Computed values

Compound, Symmetry, System, Theory, Remark, Result, experiment
orthorhombic NaFeMnO4, Imma, +0.75% uniaxial strain along [001], PET-OMat-S (machine-learned potential), -, V/N 11.6 Å3/atom, -
L10 AuCu, P4/mmm, -, PBE, "doubtful: the k-mesh, or the interpolation on it, may be too coarse", unit-cell parameter a 2.901 Å; lattice parameter c 3.566 Å; longest center-to-vertex distance in the Cu coordination polyhedron 2.901 Å, "a = 2.8, c = 3.67 Å (diffraction)"
tetragonal Sr3AlNbO7, I4mm, -, SevenNet-l3i5 (machine-learned potential), -, bulk modulus 108 GPa, -
TiNb2TaO8, Pm, +3.6% biaxial strain in the (010) plane, PBE, doubtful, largest on-site spin moment 0.000 μ_B; energy relative to the unstrained structure 27.03 meV atom⁻¹, -
alpha-Na2IrO3, -, +0.75% uniaxial strain along [100], PBE, -, V/N 11.8 Å3/atom, -
monoclinic Al2InN3, C2/m, -, PBEsol, -, Al-site bond length averaged over the 6 nearest neighbours 2.114 Å, -
MnP-type NiGe, -, -, PBE, -, density of states within about 0.2 eV of the Fermi energy 0.297 states/eV per atom, -
triclinic BaFe2P3, P-1, -, PBE, -, net magnetization 0.30 μ_B/atom, -
orthorhombic ordered Cd0.8Zn0.2Te, Imm2, "-3% biaxial strain in the (001) plane, other dimensions held", r2SCAN, doubtful, energy relative to the unstrained structure 19.54 meV atom⁻¹, -
monoclinic Ge2BiSc3Te8, Pm, -, revTPSS, doubtful: it includes the strain energy of another functional's geometry, formation enthalpy -0.49 eV per atom, -
KFeHf2O6, Amm2, -, MACE-MPA-0 (machine-learned potential), without LO-TO splitting, ω_max(Γ) 750 1/cm, -
rhombohedral In2Ga2AlAs5, R3m, "+3% biaxial strain in the (0001) plane, other dimensions held", PET-MAD-S 1.6 (machine-learned potential), -, energy relative to the unstrained structure 19.38 meV atom⁻¹; average in-plane stress (tensile positive) 3.917 GPa, -